Computed values

Crystal & Symmetry & System & experimental value & Functional & Result \\
\hline
Pd3HgPbSe2 & R-3m & - & - & DFT (r2SCAN) & average volume per atom 21 Å³ per atom \\
orthorhombic AgErSe$_2$ & P2$_1$2$_1$2$_1$ & - & volume 24.79 Å³/atom (diffraction) & DFT (r2SCAN) & average volume per atom 24 Å³ per atom \\
tetragonal VSnO$_4$ & I4$_1$md & - & - & hybrid DFT (HSE06) & formation energy from the elements -2.1 eV per atom \\
monoclinic WHo$_2$O$_6$ & P2/c & (001) slab & - & DFT (r2SCAN) & E$_{surf}$ 1.2 J/m2 \\
monoclinic V$_5$S$_8$ (pentavanadium octasulfide) & C2/m & (11$\bar{1}$) slab & - & HSE06, as a correction to r²SCAN+rVV10 & E$_{vac}$ − E$_{VBM}$ (HSE06) 6.17 eV; HSE06 electron affinity of the most stable surface 5.20 eV \\
tetragonal Co$_2$CeAs$_2$ & I4/mmm & (103) slab & - & RPBE & E$_{ads}$(N) from RPBE 0.36 eV \\
orthorhombic In$_2$PdSr & Cmcm & (112) slab & - & DFT (r2SCAN) & electron work function 3.5 eV \\
Sr2HfS4 & Pbca & - & - & DFT (r2SCAN) & ionisation energy of a hydrogen-like donor 31.1 meV; orbit radius of a donor electron in the hydrogenic model 11.3 Å; ε$_{static}$ (point-charge screening) 20.1 \\
ZnFeGe2O6 & C2/c & - & - & hybrid DFT (HSE06) & formation energy from the elements -1.7 eV per atom \\
rhombohedral Cr$_3$GaMg$_2$S$_8$ & R$\bar{3}$m & - & - & hybrid DFT (HSE06) & calculated electronic band gap 2.4 eV \\
orthorhombic PtBa$_3$ & Cmmm & - & - & DFT (r2SCAN) & net spin moment 0.0 μB/atom \\
triclinic Ni$_8$TlB$_{15}$O$_{32}$ & P1 & - & - & r²SCAN+U & crystallographic density D$_x$ 4.98 g/cc \\